First-principles data

Co-Pt-Ni compound CoPtNi (space group P3m1, #156) / MACE-MPA-0 (machine-learned potential) / modulus of rigidity (Hill average) 99.32 GPa / modulus of elasticity (Hill average) 258.4 GPa / elastic constant C11 386.7 GPa / elastic constant C12 163.3 GPa / elastic constant C13 127.1 GPa / elastic constant C33 346.2 GPa
hexagonal cadmium selenide / PBE+D3 / average volume per atom 28.4 Å^3/atom [lab value: volume 28.05 Å³/atom (diffraction)]
manganese cobalt chromium oxide MnCo3Cr8O16 (space group P-4m2, #115) / r2SCAN / net magnetization 0.36 μB per atom
scandium titanium bismuth oxide Sc2TiBiO6 (space group R3, #146), +2.4% (11-20) biaxial strain / MACE-MPA-0 (machine-learned potential) / average volume per atom 13.1 Å^3/atom
2H-tantalum(IV) sulfide (space group P63/mmc, #194) / r2SCAN / N(E) within ~0.2 eV of EF 0.728 states/eV per atom
Pt-Fe compound PtFe (space group Pm-3m, #221) / PBEsol (remark: not the ground state) / net magnetization 1.68 μB per atom [lab value: PtFe (P4/mmm): saturation moment per atom 1.7 μB (magnetization)]
CsCl-type SiRu (space group Pm-3m) / revTPSS / N(E) within ~0.2 eV of EF 0.141 states/eV per atom
Rb3CrF7 (space group P4/mbm) / r2SCAN / largest atomic spin magnetic moment 1.960 μB
Ni6SbTe2 (space group I4mm, #107), under +1.12% shear between [001] and [100] / PBE / N(E) within ~0.2 eV of EF 0.711 states/eV per atom
In5As3Sb2 (space group Imm2, #44) / SevenNet-0 (machine-learned potential) / modulus of rigidity (Hill average) 13.52 GPa / modulus of elasticity (Hill average) 36.38 GPa
PtSSe, 2D sheet / r2SCAN / valence band maximum below the vacuum level 6.17 eV
alumotantite (aluminium tantalate) / PBEsol / average volume per atom 10.0 Å^3/atom [lab value: volume 10.06 Å³/atom (diffraction)]
L10 CoNi (space group P4/mmm) / PBEsol / a 2.422 angstrom / unit-cell edge length c 3.536 angstrom / density 9.421 g/cm³ / mean nearest-neighbour (NN) spacing 2.422 angstrom
rock-salt calcium selenide / PBE / calculated band gap Eg 2.10 eV [lab value: band gap 3.85 eV (NaCl type, single crystal, 2 K, indirect, X conduction band to Γ valence band)]
IrNi7Ge2Si6 (space group Pm, #6), +2% (001) biaxial strain / PBE / calculated band gap Eg 0.00 eV
W2NbCN2 (space group Pm) / PBEsol / formation energy -0.51 eV per atom